Crystal; Space group; System; Functional; Remark; Theoretical VBM–CBM gap [eV]; lab value
Al₄CdCa; #216; -; HSE06; -; 0.0; -
Al₄CdAs₄Te; #160; in the CdAl₄P₄Te lattice; HSE06; -; 1.1; -
CuNb₂; #129; in the Nb₂Au lattice; HSE06; -; 0.0; -
SrBa₃O₄; #65; -; SOGGA; -; 1.8; -
NbRb₃Se₄; #217; -; PBEsol; -; 1.8; -
InScY₂N₄; #65; -; mBJ; -; 1.8; -
Pd2CuAl3; P4/mmm; -; HSE06; -; 0.0; -
TlKSeS; #46; +2.25% uniaxial strain parallel to [010]; r2SCAN; -; 1.6; -
CdMg3S2Te2; Pm; -; LMBJ; -; 2.2; -
ε-TiO; -; under biaxial strain of -2.4% in the (101̄0) plane; GFN1-xTB (tight binding); -; 0.0; -
GaAgSe₂; #115; +2.4% uniaxial strain parallel to [110]; LDA; -; 0.0; unstrained GaAgSe2 (I-42d): band gap = 1.8 eV (powder, optical band gap)
W₂Sr₃O₉; #166; -; PBEsol; -; 2.6; -
La3AsPSe; C2/c; -; HSEsol+SOC; -; 0.0; -
AlGa₃InAs₂Sb₃; #8; at 1.5 GPa; CAM-B3LYP; -; 3.6; -
Rb3MoO3F3; R3; -; optB88-vdW; -; 3.7; -
AuScGe; #216; -; LDA; -; 0.4; -
NbAsO5; P4/n; -; HSE06; -; 4.8; -
WTiCN; #38; -; HSE06; -; 0.0; -
BiInY₆O₂; #225; -0.5% uniaxial strain parallel to [110]; LDA; -; 0.0; -
ScFeF₆; #148; -; r2SCAN; -; 2.8; -
GeSiC2; P-4m2; -1.2% biaxial strain in the (001) plane; TM; -; 1.2; -
InZnAg₂; #119; -; LDA; -; 0.0; -
NaBaSF; P4/nmm; -; HSE06; -; 4.4; -
Ag₂RhIrCa₄N₂; #139; -; HSE06; -; 0.0; -
BaGeTe2; R-3m; -; SCAN0; -; 2.7; -
Ni₂RuMo; #139; -; rev-vdW-DF2; -; 0.0; -
AlInCu₂S₄; #121; in the Cu₂GaAlS₄ lattice; HSE06; -; 2.1; -
CaCdBr2; R-3m; -; DSH; -; 2.9; -
HgMgS₂; #156; +0.75% uniaxial strain parallel to [11̄00]; HSE06; -; 1.5; -
Nb₃Te₂; #139; under biaxial strain of -2% in the (001) plane; r²SCAN+D3(BJ); -; 0.0; -
AlIn₅As₆; #156; -; HSE06; -; 0.7; -
Hg₄SSe₂Te; #115; in the Cd₄SSe₂Te lattice; HSE06; doubtful: the k-mesh, or the interpolation on it, may be too coarse; 0.2; -